Simulation summary

yttrium vanadium nitride YVN₂ (P6₃/mmc), (112̄0) surface plane, film thickness 4.6 Å | optPBE-vdW | workfunction: 3.18 eV
Ca-Cu-Bi compound CaCuBi (P4/nmm), (1 0 0) surface plane, film thickness 11.3 Å | TM | workfunction: 3.22 eV
(1 0 0)-oriented layered perovskite Sr₂RuO₄ surface, film thickness 3.8 Å | GGA-PBEsol | workfunction: 2.89 eV
manganese cobalt silicide Mn₂Co₃Si (Cmmm), (0 1 0) surface plane, film thickness 6.0 Å | HISS (remark: doubtful) | workfunction: 4.25 eV
1T'-WTe₂ (P2₁/m), atomically thin sheet, 3 layers thick | rVV10 | workfunction: 4.63 eV [lab value: WTe2 (Pmn21): work function = 4.9 eV ((001) face, laser ARPES)]
Ti-V-Sn compound Ti₂VSn (P4/mmm), (1 1 0) surface plane, film thickness 7.0 Å | HSE03 | workfunction: 4.57 eV
zirconium palladium germanide ZrPdGe (Pnma), (0 0 1) surface plane, film thickness 11.5 Å | r²SCAN | workfunction: 3.55 eV
Ca-Au-Bi compound CaAuBi₂ (I4/mmm), (1 0 0) surface plane, film thickness 11.7 Å | N12 | workfunction: 3.51 eV
ZrCo4Ge6 (I-42m), (100) surface, 9.2 Å film | HSE | workfunction: 4.48 eV
(101̄0)-oriented Hf₆Si₂P surface (P6̄2m), film thickness 6.2 Å | SOGGA | workfunction: 3.96 eV
Ti-V-Bi compound Ti₄VBi₂ (I4/mcm), (1 0 0) surface plane, film thickness 10.4 Å | r²SCAN | workfunction: 4.04 eV
ZrWCoSi2 (I-4m2), (100) surface, 7.5 Å film | BLYP (remark: doubtful) | workfunction: 3.86 eV
lanthanum copper oxide La₄Cu₂O (I4/mmm), (1 0 0) surface plane, film thickness 4.9 Å | r2SCAN+rVV10 | workfunction: 2.63 eV
indium telluride In₃Te (P4/mmm), (1 1 0) surface plane, film thickness 8.3 Å | HSE | workfunction: 4.28 eV
lanthanum nickel silicide LaNiSi₂ (R3̄m), (112̄0) surface plane, film thickness 7.8 Å | AM05 | workfunction: 3.31 eV
Mg-Sc-Pd-Cu compound MgSc₄PdCu₂ (R3̄m), (112̄0) surface plane, film thickness 4.7 Å | r2SCAN+D3(BJ) | workfunction: 3.56 eV
V-Mo compound VMo₂ (I4/mmm), (0 0 1) surface plane, film thickness 4.6 Å | DFT-LDA (remark: doubtful) | workfunction: 4.29 eV
Pt3AgGa2 (P4/mmm), (110) surface, 6.1 Å film | TASK | workfunction: 4.51 eV
(1 1 0)-oriented B1 ZnO surface, film thickness 4.5 Å | GGA-PBEsol | workfunction: 4.99 eV [lab value: ZnO (wurtzite, P63mc): work function = 4.5 eV (nominal, varies with doping and surface)]
W-Pt compound WPt₂ (Immm), (0 1 0) surface plane, film thickness 5.9 Å | HSE | workfunction: 4.96 eV
sodium oxide NaO₃ (Imm2), (0 1 0) surface plane, film thickness 13.5 Å | HSE | workfunction: 5.77 eV
Ta-Co-Ni compound TaCo₂Ni, film with its surfaces parallel to the (100) planes, thickness ~9 Å, Ru replacing the outermost Co atoms | GGA-PBEsol | workfunction: 4.76 eV
Hf-Pd-Cu compound Hf₂PdCu₂ (P4/mbm), (1 0 0) surface plane, film thickness 3.4 Å | HSE | workfunction: 3.94 eV
ZrSiTe (P4/nmm), sheet, 2 layers | HSE03 | workfunction: 5.10 eV